Task: estimate the PBEsol result for ordered CdSe0.5S0.25Te0.25 (No. 1) (P1 site ordering, fraction of unlike pairs = 80%) (remark: doubtful: it relaxed to a cell whose proportions differ from the given one's by over 8%).
Answer: V/N 28.7 Å3/atom

Measurements on HgS (F-43m) find a volume of 25.05 Å³/atom (diffraction).
Q: What does HSE06 give for wurtzite HgS?
A: The V/N is 26.1 Å3/atom.

Q: What does SOGGA give for ordered Hg0.8Zn0.2Se0.2Te0.8 (No. 119) ((001) in-plane biaxial strain of +2%)?
A: The V/N is 32.0 Å3/atom.

Q: What does MACE-MPA-0 (machine-learned potential) give for Hg2GeTe4 (No. 82)?
A: The V/N is 35.0 Å3/atom.

Task: estimate the PBEsol result for Pd5Cu3 (No. 107).
Answer: V/N 13.4 Å3/atom

Q: What does r²SCAN give for Mn3Ge (Pm-3m) (+3% uniaxial strain along [001]) (remark: doubtful)?
A: The V/N is 13.7 Å3/atom.

Task: estimate the r²SCAN result for Sc2In2BN5 (No. 160).
Answer: V/N 10.8 Å3/atom

Task: estimate the r2SCAN+rVV10 result for Pb6SSeTe4 (Cm) (-3% biaxial strain in the (100) plane).
Answer: V/N 30.3 Å3/atom

Measurements on NiO (Fm-3m) find a volume of 9.12 Å³/atom (diffraction).
Q: What does rSCAN give for B2 NiO (remark: not the ground state)?
A: The V/N is 8.7 Å3/atom.

Task: estimate the SevenNet-0 (machine-learned potential) result for Y2TaN3O (No. 71).
Answer: V/N 13.8 Å3/atom

Experimentally, Ti5Te4 (I4/m) at ambient pressure has a volume of 21.65 Å³/atom (diffraction).
Q: What does r²SCAN give for Ti5Te4 (No. 87) (at 0.5 GPa)?
A: The V/N is 21.5 Å3/atom.

Q: What does SevenNet-0 (machine-learned potential) give for La2Mo2C3 (No. 12) ((100) in-plane biaxial strain of -1.5%)?
A: The V/N is 16.3 Å3/atom.